{"compound": "Mg3HgS4", "space_group": "Pmn21", "system": "(010) surface, ending in MgHgS2 over Mg2S2, from the bulk band edges", "method": "DFT (r2SCAN)", "VBM depth below vacuum [eV]": 6.71}
{"compound": "Ca3AlN3 (calcium aluminum nitride)", "space_group": "P21/c", "system": "(001) face, Ca termination above N, from the bulk band edges", "method": "DFT (r2SCAN)", "VBM depth below vacuum [eV]": 2.75}
{"compound": "Tl2PbGeS4 (010)", "space_group": "P21/c", "system": "Tl termination above S, 2 S (out of GeS2), Ge (out of GeS2), TlPb, S, S, TlPb, Tl, S, GeS2 and GeS2, from the bulk band edges", "method": "r2SCAN+rVV10", "VBM depth below vacuum [eV]": 5.73}
{"compound": "C14H20CuN4O12Zn (-111)", "space_group": "P-1", "system": "H termination above H, O, H2O2, H and C2H, from the bulk band edges", "method": "r2SCAN+rVV10", "VBM depth below vacuum [eV]": 4.71}
{"compound": "LiBa2ReN4 (lithium barium rhenium nitride)", "space_group": "P21/m", "system": "(001) face, Ba termination above LiN, from the bulk band edges", "method": "DFT (r2SCAN)", "VBM depth below vacuum [eV]": 3.19}
{"compound": "BaGeTeO6 (0001)", "space_group": "P-6c2", "system": "a half-occupied layer of Ba termination above 3 O, from the bulk band edges", "method": "hybrid DFT (HSE06)", "VBM depth below vacuum [eV]": 5.04}
{"compound": "GeS", "space_group": "P4/nmm", "system": "(101) surface, ending in Ge over S, from the bulk band edges", "experimental value": "GeS (orthorhombic layered, Pnma): ionisation energy 5.74 eV (XPS)", "method": "hybrid DFT (HSE06)", "VBM depth below vacuum [eV]": 4.60}
{"compound": "Gd2Si2O7 (001)", "space_group": "P21/c", "system": "O termination above O and GdO2, from the bulk band edges", "method": "hybrid DFT (HSE06)", "VBM depth below vacuum [eV]": 7.61}
{"compound": "BeSnSb2 (beryllium tin antimonide)", "space_group": "I-42d", "system": "(101) face, Sb termination above Be, from the bulk band edges", "method": "hybrid DFT (HSE06)", "VBM depth below vacuum [eV]": 4.92}
{"compound": "K4Na2Si6O15 (10-1)", "space_group": "C2/c", "system": "Na termination above O, from the bulk band edges", "method": "hybrid DFT (HSE06)", "VBM depth below vacuum [eV]": 5.10}
{"compound": "Rb2Pt(CN)4 (001)", "space_group": "Imma", "system": "2 N termination above a half-occupied layer of Rb and 2 C, from the bulk band edges", "method": "DFT (r2SCAN)", "VBM depth below vacuum [eV]": 6.35}
{"compound": "ZnHfN2 (zinc hafnium nitride)", "space_group": "I41/amd", "system": "(100) face, ZnHfN2 termination above ZnHfN2, from the bulk band edges", "method": "DFT (r2SCAN)", "VBM depth below vacuum [eV]": 4.18}